{"formula": "LaRhIn", "sg": "P-62m", "case": "(10-10) surface, 6.5 Å film", "xc": "r²SCAN", "near-Fermi-level density of states (DOS, window half-width ≈ 0.2 eV) [states/eV per atom]": 0.640}
{"formula": "HfNb2WC3", "sg": "R3m", "case": "Nb-site Zr (3-fold site), 1 in 14", "xc": "HSE", "substitutional energy [eV]": 0.22}
{"formula": "Y6RhIn2", "sg": "P-62m", "case": "neutral Y on the In site, 27-atom cell, from the pure elements", "xc": "r²SCAN", "energy of formation [eV]": 1.63}
{"formula": "WFe4Zn", "sg": "F-43m", "case": "Fe-site Mn, 1 in 16", "xc": "HSE", "remark": "doubtful: it includes the strain energy of another functional's geometry", "substitutional energy [eV]": 1.05}
{"formula": "Na3NbSe4", "sg": "I-43m", "case": "(001) surface, 14.7 Å film", "xc": "AM05", "remark": "doubtful: it includes the strain energy of another functional's geometry", "γ_surf [J m-2]": 0.19}
{"formula": "Y3ScAg2(101)", "sg": "P4/mmm", "case": "13.6 Å film", "xc": "r²SCAN", "near-Fermi-level density of states (DOS, window half-width ≈ 0.2 eV) [states/eV per atom]": 1.078}
{"formula": "TiV3(001)", "sg": "Cmcm", "case": "8.4 Å film", "xc": "HSE", "near-Fermi-level density of states (DOS, window half-width ≈ 0.2 eV) [states/eV per atom]": 0.898}
{"formula": "Ca2GeO4", "sg": "Fddd", "xc": "optB86b-vdW", "conduction-band effective mass [mₑ]": 0.42}
{"formula": "In2Al2BAs5", "sg": "R3m", "case": "(11-20) surface, 6.0 Å film", "xc": "GGA-PBEsol", "ionization potential (IP) [eV]": 4.68}
{"formula": "NpOSe", "sg": "P4/nmm", "case": "neutral Se vacancy, 24-atom cell", "xc": "SCAN+rVV10", "total magnetic moment per cell [Bohr magnetons]": 26, "largest atomic spin magnetic moment [Bohr magnetons]": 3.552}
{"formula": "Ge4C", "sg": "P-1", "xc": "GFN1-xTB (tight binding)", "near-Fermi-level density of states (DOS, window half-width ≈ 0.4 eV) [states/eV per atom]": 0.065}
{"formula": "Cs2UO4(100)", "sg": "I4/mmm", "case": "8.7 Å film", "xc": "r²SCAN", "γ_surf [J m-2]": 0.51}
{"formula": "Ba3V4O13", "sg": "C2/c", "case": "O-site Br (site 1 of 7), 1 in 26", "xc": "r²SCAN+D3(BJ)", "remark": "doubtful: it includes the strain energy of another functional's geometry", "substitutional energy [eV]": 3.92}
{"formula": "Pt2Pd2Sn", "case": "(100) thin film, about 9 Å thick ({100} on the underlying tetragonal axes), with Co for the outermost Pd", "xc": "vdW-DF-C09", "WF [eV]": 4.50}
{"formula": "Ba8Au2P", "sg": "C2/m", "case": "(001) surface, 14.8 Å film", "xc": "r²SCAN", "WF [eV]": 2.48}
{"formula": "BeAg2SiSe4", "sg": "I-4", "case": "Br substituting for Se, 1 in 16", "xc": "HSE", "theoretical maximum bandgap in the neighbourhood of the Fermi energy [eV]": 1.154, "theoretical gap between the highest occupied and lowest unoccupied levels [eV]": 1.154, "total magnetic moment per cell [Bohr magnetons]": 1, "largest atomic spin magnetic moment [Bohr magnetons]": 0.295}
{"formula": "HfSe3", "sg": "P21/m", "case": "sheet, 2 layers", "xc": "HSE06+D3", "theoretical band gap [eV]": 1.05, "experimental value": "bulk HfSe3 (ZrSe3 type, P21/m): optical gap 1.02 eV (diffuse reflectance spectroscopy)"}
{"formula": "Mg2Cu3Ga", "sg": "P6_3/mmc", "xc": "PET-OMat-S (machine-learned potential)", "B0 [GPa]": 89}
{"formula": "Sr6IrPt", "sg": "P-31c", "case": "neutral Sr on the Pt site, 32-atom cell, from the pure elements", "xc": "DFT-LDA", "remark": "doubtful: it includes the strain energy of another functional's geometry", "energy of formation [eV]": 2.06}
{"formula": "ZnAl2SnN4", "sg": "Pm", "case": "neutral Li in an interstitial position, 32-atom cell", "xc": "HSE", "theoretical maximum bandgap in the neighbourhood of the Fermi energy [eV]": 1.959, "theoretical gap between the highest occupied and lowest unoccupied levels [eV]": 0.000}
{"formula": "Cd2SeS", "sg": "Pmc21", "xc": "GGA-PBEsol", "conduction-band effective mass [mₑ]": 0.08}
{"formula": "Hf3Zr2Mn(100)", "sg": "Cmmm", "case": "7.3 Å film", "xc": "rev-vdW-DF2", "remark": "doubtful: it includes the strain energy of another functional's geometry", "γ_surf [J m-2]": 1.90}
{"formula": "NbW3Co8", "sg": "P-4m2", "xc": "HSE", "magnetic moment per atom [μB/atom]": 1.59}
{"formula": "Sn2TiO4", "sg": "P42/mbc", "case": "C substituting for O (next to 1 Sn and 2 Ti), 1 in 16", "xc": "ωB97X", "remark": "doubtful", "theoretical maximum bandgap in the neighbourhood of the Fermi energy [eV]": 4.758, "experimental value": "Sn2TiO4 (P42/mbc): optical gap 1.5 eV (roughly, the onset of the photovoltage, at an unstated temperature, by surface photovoltage spectroscopy, on a powder)"}